First-principles data

orthorhombic Rb<sub>2</sub>SnCl<sub>4</sub> [Fmm2] | HSE06 | calculated least direct gap 3.43 eV
monoclinic sodium sulfhydrate (NaHS) [P2<sub>1</sub>/m] | HSE06 | calculated least direct gap 4.49 eV
monoclinic sodium gadolinium sulfide (NaGdS<sub>2</sub>) [C2/m] | HSE06 | calculated least direct gap 3.17 eV [experiment: NaGdS2 (R-3m): optical gap 3.76 eV (at room temperature, from photoluminescence excitation spectra, on an Eu-doped single crystal)]
orthorhombic Cs<sub>2</sub>Ag<sub>2</sub>SnS<sub>4</sub> [Pccm] | r2SCAN | calculated least direct gap 1.86 eV
hexagonal lanthanum tribromide, NSP calculation | r2SCAN | calculated least direct gap 3.57 eV [experiment: LaBr3 (P63/m): band gap 5.9 eV]
trigonal V<sub>2</sub>Si<sub>2</sub>O<sub>9</sub> [P3m1] | r2SCAN | calculated least direct gap 3.68 eV
tetragonal zirconium chloronitride (ZrNCl) [P4/nmm] | HSE06 | calculated least direct gap 3.12 eV [experiment: ZrNCl (R-3m): smallest direct gap 3.4 eV (at an unstated temperature, by optical absorption)]
cubic Tl<sub>2</sub>TeCl<sub>6</sub> [Fm-3m] | HSE06 | calculated least direct gap 3.36 eV
cubic Cs<sub>3</sub>TlCl<sub>4</sub> [Im-3m] | r²SCAN+rVV10 | calculated least direct gap 4.38 eV
ZnGa2ZrN4 [P3m1] | HSE06 | calculated least direct gap 3.29 eV | density 6.18 g/cm³ | energy above competing phases 16 meV/atom
monoclinic TlBiCl<sub>6</sub> [C2] | HSE06 | calculated least direct gap 3.15 eV
K6CuBiO2 [Cmmm] | HSE06 | calculated least direct gap 1.24 eV
BeCo2O4 [P63mc] | HSE06 | calculated least direct gap 3.89 eV
tetragonal Nd<sub>4</sub>CdS<sub>5</sub>F<sub>4</sub> [P4/nmm] | PBEsol (remark: 4f levels left out) | calculated least direct gap 0.99 eV
monoclinic Cd<sub>3</sub>Zn<sub>2</sub>S<sub>5</sub> [C2] | HSE06 | calculated least direct gap 2.52 eV
hexagonal Sr<sub>3</sub>SbBO<sub>3</sub> [P6<sub>3</sub>/mmc] | HSE06 | calculated least direct gap 3.03 eV
tetragonal lanthanum oxide iodide (LaOI) [P4/nmm] | HSE06 | calculated least direct gap 4.64 eV [experiment: band gap 4.82 eV (powder, diffuse reflectance)]
rhombohedral Si<sub>2</sub>O(PO<sub>4</sub>)<sub>2</sub> [R-3m] | r2SCAN | calculated least direct gap 5.90 eV
9R perovskite barium metasilicate | r2SCAN | calculated least direct gap 4.57 eV
monoclinic Cs<sub>3</sub>AlTe<sub>3</sub> [P2<sub>1</sub>/c] | HSE06 | calculated least direct gap 3.15 eV
orthorhombic lithium metatitanate (Li<sub>2</sub>TiO<sub>3</sub>) [Cmc2<sub>1</sub>] | r2SCAN | calculated least direct gap 4.60 eV
orthorhombic Ba<sub>2</sub>PdF<sub>6</sub> [Cmce] | HSE06 | calculated least direct gap 4.14 eV
Nb2WO6(SeO3)2 [C2] | HSE06+D3 | calculated least direct gap 4.83 eV | density 5.01 g/cm³ | energy above competing phases 28 meV/atom
vacancy-ordered double perovskite rubidium hexabromoplatinate(IV) | HSE06 | calculated least direct gap 2.11 eV